DFT results

[r2SCAN+D3(BJ)] S7Se3Sn3V2 (P3m1, no. 156) (remark: without LO-TO splitting): highest zone-center phonon = 379 cm-1
[PBEsol+D3(BJ)-ATM+SOC] CsAgPo (P4/nmm), +1% biaxial strain in the (001) plane (remark: without LO-TO splitting): highest zone-center phonon = 102 cm-1
[r²SCAN] rubidium tellurite (P321, no. 150) (remark: without LO-TO splitting): highest zone-center phonon = 769 cm-1
[PBEsol] Rh5Sn (R32, no. 155) (remark: without LO-TO splitting): highest zone-center phonon = 232 cm-1
[PBEsol] AsCa2Ni3 (R-3m, no. 166), constrained to the Ca2Rh3As lattice (remark: without LO-TO splitting): highest zone-center phonon = 229 cm-1
[HSE06] WO3 (P-421m), -0.75% biaxial strain in the (100) plane (remark: without LO-TO splitting): highest zone-center phonon = 1081 cm-1
[HSEsol] CaRu2Sb2 (I4/mmm), on the lattice of LaRu2Sb2 (remark: without LO-TO splitting): highest zone-center phonon = 266 cm-1
[r²SCAN] Al2Ga2S7Sr2Te (Cm, no. 8), ε_[100] = -1.2%, uniaxial (remark: without LO-TO splitting): highest zone-center phonon = 466 cm-1
[PET-MAD-S 1.6 (machine-learned potential)] Hf2SnN (R-3m), on the lattice of Ti2SnN (remark: without LO-TO splitting): highest zone-center phonon = 629 cm-1
[HSE06] CrTa4 (I4/m, no. 87) (remark: without LO-TO splitting): highest zone-center phonon = 254 cm-1
[r²SCAN] Mg2GeZnO4 (Pmm2) (remark: without LO-TO splitting): highest zone-center phonon = 633 cm-1
[r²SCAN] Cu2Ga2GeO6 (C2/m, no. 12), under 9 GPa (remark: without LO-TO splitting): highest zone-center phonon = 766 cm-1
[HSE06] CsKSbF6 (P3m1), on the lattice of CsKBiF6 (remark: without LO-TO splitting): highest zone-center phonon = 500 cm-1
[r2SCAN+rVV10] SnPS3 (R-3) (remark: without LO-TO splitting): highest zone-center phonon = 560 cm-1
[r²SCAN] Fe2OsP8Ru (C2/m, no. 12), ε_[001] = +1%, uniaxial (remark: without LO-TO splitting): highest zone-center phonon = 500 cm-1
[PBEsol] Ba2CdNi (R3m, no. 160) (remark: without LO-TO splitting): highest zone-center phonon = 160 cm-1
[PBEsol] GaIn5S8 (I-4, no. 82), ε_[110] = +1%, uniaxial (remark: without LO-TO splitting): highest zone-center phonon = 318 cm-1
[PBEsol] C3Lu2N6 (R-3c, no. 167) (remark: without LO-TO splitting): highest zone-center phonon = 2245 cm-1 [observed: highest zone-centre phonon = 2080 cm⁻¹ (infrared)]
[PBEsol] CaCu2O4Si (I-42m, no. 121) (remark: without LO-TO splitting): highest zone-center phonon = 862 cm-1
[PBEsol] Ga2La3Zn (P4/mmm, no. 123) (remark: without LO-TO splitting): highest zone-center phonon = 126 cm-1
[PBEsol] Al7Sr2Zn (P-4m2, no. 115) (remark: without LO-TO splitting): highest zone-center phonon = 374 cm-1
[HISS] Cs2TeCl4Br2 (I4/mmm) (remark: without LO-TO splitting): highest zone-center phonon = 282 cm-1
[r²SCAN] K6OTe2 (Fm-3m, no. 225) (remark: without LO-TO splitting): highest zone-center phonon = 337 cm-1
[r2SCAN+D3(BJ)] HfS2Se4Sn2 (P3m1, no. 156) (remark: without LO-TO splitting): highest zone-center phonon = 326 cm-1